Task: estimate the PBE result for the (001) surface of ZrAs2 (space group Pnma) (13.7 Å film).
Answer: work function φ 4.23 eV

Q: What does optB88-vdW give for a free-standing 2D crystal of NbSe₂ (space group P6₃/mmc) (number of layers: 3)?
A: The work function φ is 5.81 eV.
In the lab, NbSe2 (P63/mmc) shows a work function of 5.9 eV.

Task: estimate the r2SCAN result for the NbWMoSi₆ (100) surface (space group Fmm2) (6.8 Å slab).
Answer: work function φ 4.08 eV

Q: What does PBEsol give for a free-standing 2D crystal of WHfSTe₃ (remark: doubtful)?
A: The work function φ is 4.95 eV.

Q: What does PBEsol give for the Co₂AsI (11-20) surface (space group P-6m2) (9.0 Å slab)?
A: The work function φ is 4.61 eV.

Q: What does r2SCAN give for the point defect Sc_Hf (next to 1 S and 5 Se) in a sheet of Hf₂ZrS₂Se₄ (substituted fraction x = 1/6)?
A: The work function φ is 6.45 eV.

Task: estimate the PBEsol+D3(BJ) result for the (0001) surface of trigonal Te (space group P3221) (21.9 Å film) (remark: doubtful).
Answer: work function φ 4.50 eV
When Te (P3121) is measured, the work function is 4.7 eV (polycrystal, preferred literature value).

Task: estimate the PBE+D3(BJ) result for the InGaAlSb₃ (010) surface (space group Imm2) (6.7 Å slab) (remark: doubtful).
Answer: work function φ 4.62 eV

Task: estimate the vdW-DF result for a (100) film of CoCuAl (about 7 Å thick, with Sn for the outermost Al).
Answer: work function φ 4.18 eV

Q: What does PW91 give for the δ′-Ti₂N (001) surface (8.8 Å slab)?
A: The work function φ is 3.16 eV.

Q: What does r2SCAN give for a sheet of Ta3CrSe8?
A: The work function φ is 4.80 eV.

Q: What does PBEsol give for the WC-type MoN (11-20) surface (space group P-6m2) (8.5 Å slab)?
A: The work function φ is 4.40 eV.
In the lab, MoN (phase not stated) shows a work function of 5.33 eV (capacitor top electrode material).

Task: estimate the PBEsol result for the (110) surface of CuSn4 (space group Ccce) (8.3 Å film).
Answer: work function φ 4.11 eV

Q: What does PBEsol give for the collapsed tetragonal CaFe₂As₂ (101) surface (space group I4/mmm) (11.0 Å slab) (remark: doubtful)?
A: The work function φ is 4.63 eV.
In experiments on CaFe2As2 (122-type iron arsenide, I4/mmm), the work function is 2.7 eV ((001) face, photoemission spectroscopy).

Q: What does optB88-vdW give for a (010) slab of ordered PtGe₀.₅Si₀.₅ (thickness t ≈ 12 Å (ordered-cell indices), Pb substitution at the outermost Ge sites)?
A: The work function φ is 4.35 eV.

Q: What does PBEsol give for a free-standing 2D crystal of MnPS₃ (remark: not the ground state)?
A: The work function φ is 5.03 eV.

Q: What does PBEsol give for the PdNiGe₂ (010) surface (space group P2₁/m) (3.5 Å slab)?
A: The work function φ is 4.86 eV.

Task: estimate the PBE result for the (100) surface of Si3C2Ge (space group Imm2) (4.7 Å film).
Answer: work function φ 5.26 eV

Task: estimate the PBE result for the CaBeTiPb₂ (100) surface (space group P4/nmm) (4.5 Å slab).
Answer: work function φ 3.72 eV

Q: What does LDA give for a sheet of NbSSe (space group R3m) (2 layers) (remark: doubtful)?
A: The work function φ is 6.12 eV.

Q: What does optB88-vdW give for a sheet of ZrSe3 (space group P21/m) (2 layers)?
A: The work function φ is 5.37 eV.

Task: estimate the PBEsol result for the LaTiGe₂ (001) surface (space group Cmcm) (6.2 Å slab).
Answer: work function φ 3.51 eV

Q: What does PBEsol give for the L10 FePt (110) surface (7.6 Å slab)?
A: The work function φ is 5.07 eV.

Q: What does PBE give for the ordered Hf₀.₆Zr₀.₄N (100) surface (space group C2/m) (9.3 Å slab)?
A: The work function φ is 3.93 eV.